## SnGeSi8 (R3m), Ga substituting for Sn, 1 in 4
PBE results
substitution energy: -0.36 eV

## MgZnTe2 (R3m), (11-20) surface, 6.6 Å film
PW91 results
remark: doubtful: it includes the strain energy of another functional's geometry
surface energy: 0.29 J/m²

## cubic ruthenium (Ru) (Fm-3m)
WC results
density of states within about 0.4 eV of the Fermi level: 1.131 states/eV per atom
Drude plasma energy (mean over directions): 10.36 eV
resistivity times mean free path, ρλ (mean over directions): 3.562 10⁻¹⁶ Ω m²
measured: Ru (P63/mmc): product of resistivity and mean free path = 5.06 10⁻¹⁶ Ω m² (film, by Fuchs' model, Fuchs-Sondheimer fit of resistivity against thickness)

## tetragonal ordered GaSb0.5P0.5 (P-4m2)
PBE results
shear modulus (Hill average): 36.39 GPa
Young's modulus (Hill average): 89.90 GPa
energy of mixing from GaSb and GaP in the F-43m structure: 74.70 meV/atom
Poisson's ratio (Hill average): 0.235
longitudinal speed of sound in a polycrystal: 4.669 km/s
transverse speed of sound in a polycrystal: 2.748 km/s